## SnRb$_{4}$Si$_{2}$Te$_{6}$ (C2, no. 5)
DFT (r2SCAN) results
E$_{f}$: -0.8 eV per atom

## Al$_{4}$GaSb$_{5}$O$_{20}$ (C2/m, no. 12)
DFT (r2SCAN) results
cell volume per atom: 10 Å³/atom

## Cs$_{2}$TeI$_{4}$ (P4/mmm, no. 123)
hybrid DFT (HSE06) results
theoretical direct band gap: 1.98 eV

## Cu$_{2}$LaBaSb$_{2}$ (P-6m2, no. 187)
DFT (r2SCAN) results
E$_{f}$: -0.9 eV per atom

## β-nickel hydride
PBEsol, at 300 K with vibrations results
PBEsol volume at 300 K including vibrational effects: 6.39 Å³/atom

## Au$_{2}$Mg$_{2}$Ba$_{3}$Te$_{2}$ (R-3m, no. 166)
r²SCAN+rVV10, for the best-conducting or the mean polarisation results
ħω at interband Im ε = 1 (best-conducting or mean polarization): 0.38 eV
lowest plasmon energy for the electric field along the most conductive direction or averaged over directions: 1.82 eV

## AlTiO3I (R-3)
DFT (r2SCAN) results
net magnetization: 0.0 μB/atom

## PbHfO$_{3}$ (lead hafnate) (Amm2, no. 38)
r²SCAN with spin-orbit coupling results
energy gap from the r2SCAN meta-GGA with spin-orbit interaction: 2.82 eV
expt.: PbHfO3 (perovskite, Pbam): band gap 3.4 eV (optical measurement)

## Au3TeI (P21/m)
r²SCAN+rVV10, averaged at 300 K results
mean hole effective mass m$_{h}$*: 0.24 mₑ

## LiVO$_{3}$ (lithium metavanadate) (R3c, no. 161), gap: own, wavelength: 589, thickness: 500
r²SCAN+rVV10 results
theoretical optical absorption edge minus bandgap: 0.28 eV
RI at 589 nm: 2.85
birefringence at a wavelength of 589 nm: 0.492

## Li$_{10}$B$_{8}$C (P-6m2, no. 187)
DFT (r2SCAN) results
cell volume per atom: 10 Å³/atom

## MgWO$_{4}$ (magnesium tungstate) (P2/c, no. 13)
r²SCAN+rVV10 results
cell volume per atom: 12 Å³/atom
expt.: volume 11.00 Å³/atom (diffraction)

## LiGaC$_{2}$N$_{4}$ (C222, no. 21)
DFT (r2SCAN) results
ε$_{∞}$: 3.05
wavenumber of the lowest optical phonon at the Γ point: 173 cm-1
wavenumber of the highest vibrational mode at the Brillouin zone center with TO–LO splitting: 2283 cm-1

## SnCuHoCl$_{6}$ (P3, no. 143)
DFT (r2SCAN) results
remark: without LO-TO splitting
highest Γ-point phonon frequency: 294 cm-1

## SrAg2 (Imma)
r²SCAN+rVV10 results
E$_{f}$: -0.3 eV per atom

## RaLiF$_{3}$ (Pm-3m, no. 221)
hybrid DFT (HSE06) results
theoretical direct band gap: 9.10 eV

## Rh$_{3}$TlTe$_{2}$ (P6/mmm, no. 191)
DFT (r2SCAN) results
cell volume per atom: 21 Å³/atom

## PtCs$_{2}$P$_{2}$ (I4/mmm, no. 139)
DFT (r2SCAN) results
E$_{f}$: -0.6 eV per atom

## CdRbAs$_{3}$O$_{6}$ (P3, no. 143)
GW (G0W0@r²SCAN) results
theoretical bandgap energy: 4.1 eV

## TiNa$_{2}$O$_{3}$ (C2/m, no. 12)
hybrid DFT (HSE06) results
theoretical bandgap energy: 4.7 eV

## AgLuSe$_{2}$ (P-3m1, no. 164)
r²SCAN+rVV10 results
E$_{f}$: -1.4 eV per atom

## CdBaS$_{2}$ (Pnma, no. 62)
HSE06+D3 results
net magnetization: 0.0 μB/atom

## HgMg$_{4}$O$_{5}$ (R-3m, no. 166)
DFT (r2SCAN) results
E$_{f}$: -2.4 eV per atom

## PtY$_{2}$ (Pnma, no. 62), wavelength: 633, thickness: 10
r²SCAN, from the optical spectrum results
free-carrier plasma energy: 2.68 eV

## WCa$_{2}$O$_{5}$ (C2/c, no. 15)
DFT (r2SCAN) results
net magnetization: 0.0 μB/atom

## NaRbP$_{2}$O$_{6}$ (P1, no. 1)
r²SCAN+rVV10 results
E$_{f}$: -2.4 eV per atom

## NaVO2F2 (P21)
hybrid DFT (HSE06) results
theoretical bandgap energy: 3.9 eV

## KLuS$_{2}$ (potassium lutetium sulfide) (R-3m, no. 166)
r²SCAN+rVV10 results
lowest optical phonon frequency: 105 cm-1
frequency of the highest phonon mode: 308 cm-1

## TiGeO$_{3}$ (R-3, no. 148)
r²SCAN+rVV10 results
cell volume per atom: 14 Å³/atom

## InLuPbS$_{4}$ (Pnma, no. 62)
DFT (r2SCAN) results
remark: without LO-TO splitting
highest Γ-point phonon frequency: 329 cm-1

## Hg$_{3}$Na$_{2}$K$_{3}$ (P6$_{3}$/mcm, no. 193)
r²SCAN+rVV10 results
E$_{f}$: -0.2 eV per atom

## ScNiSi2 (Cmcm), (131) surface, no spin
DFT (r2SCAN) results
WF: 4.3 eV